Simulation summary

rVV10 predicts that Ne [P63/mmc] (remark: doubtful: two programs disagree under rVV10) has a volume of 16.7 Å³/atom.
DFT-r2SCAN predicts that BaAu2HfSe4 (barium gold hafnium selenide) [I222, no. 23] has a volume of 29.2 Å³/atom.
SevenNet-0 (machine-learned potential) predicts that HfNi5As (hafnium nickel arsenide) [P4/mmm, no. 123] has a volume of 13.2 Å³/atom.
PET-OMAD-S (machine-learned potential) predicts that Ag2CdSiSe2Te2 [Fmm2] (-1% biaxial strain in the (001) plane) has a volume of 27.6 Å³/atom.
DFT (LDA) predicts that SiS [Imma, no. 74] has a volume of 22.8 Å³/atom.
SCAN+rVV10 gives MnSnGe (manganese tin germanide) [I4mm, no. 107] a volume of 18.4 Å³/atom.
DFT-r2SCAN gives stannite Cu2ZnGeS4 a volume of 18.5 Å³/atom.
DFT-r2SCAN predicts that RhNi2Cu2Al5 intermetallic [P4mm, no. 99] (-1% biaxial strain in the (001) plane) has a volume of 12.4 Å³/atom.
DFT-PBEsol predicts that In2CuSn intermetallic [Fm-3m, no. 225] (at 4 GPa) has a volume of 20.8 Å³/atom.
r²SCAN+D3(BJ) gives WMo3S6Se2 [Imm2, no. 44] (at 2 GPa) a volume of 17.9 Å³/atom.
PET-OMat-S (machine-learned potential) predicts that L21 CrCo2Ge (-1.5% biaxial strain in the (110) plane) has a volume of 11.6 Å³/atom.
DFT-r2SCAN predicts that Nb2TiN3 [Immm] (-3% biaxial strain in the (100) plane) has a volume of 10.0 Å³/atom.
DFT-PBEsol gives Nb2PtCo3 intermetallic [R-3m, no. 166] (+1% uniaxial strain along [1-100]) a volume of 13.3 Å³/atom.
r²SCAN+rVV10 predicts that Pd2Se3 (palladium selenide) [R-3m, no. 166] has a volume of 18.9 Å³/atom.
DFT-r2SCAN predicts that AgZnBi intermetallic [C2/m, no. 12] (-1.2% biaxial strain in the (010) plane) has a volume of 22.4 Å³/atom.
DFT-r2SCAN gives Pb2MgCdSn2Se6 [C2, no. 5] (-1.5% biaxial strain in the (010) plane) a volume of 25.9 Å³/atom.
DFT-r2SCAN gives W2CoAg [Pmm2] (at 4 GPa) a volume of 14.4 Å³/atom.
DFT-r2SCAN gives Ir2Ni2Ge3Si [Pm, no. 6] (-1.5% biaxial strain in the (010) plane) a volume of 14.2 Å³/atom.
DFT-PBEsol gives Ga5N3P2 [R3m, no. 160] a volume of 14.6 Å³/atom.
DFT-HSE06 predicts that Ti2TaV3C4 [P-3m1] has a volume of 11.5 Å³/atom.
DFT-r2SCAN gives In5Ga2PSb6 [R3m] a volume of 32.0 Å³/atom.
PET-OMat-S+D3(BJ) (machine-learned potential) predicts that C2H7ClN4O5 [P2_1/c, no. 14] has a volume of 9.5 Å³/atom.
r²SCAN+D3(BJ) gives SeO2 [Pmc21] (at 4 GPa) a volume of 12.6 Å³/atom. In the lab, SeO2 (P42/mbc) at ambient pressure shows a volume of 14.58 Å³/atom (139 K, diffraction).
HSE06+D3 predicts that S [Cmcm, no. 63] (at 4.5 GPa) has a volume of 20.2 Å³/atom. In experiments on S (Fddd) at ambient pressure, the volume is 25.76 Å³/atom (298 K, diffraction).